First-principles data

Compound  Functional  Computed min. direct gap [eV]  experiment
stannite copper zinc germanium selenide  r2SCAN0  1.81  Cu2ZnGeSe4 (I-4): band gap 1.38 eV (powder, diffuse reflectance)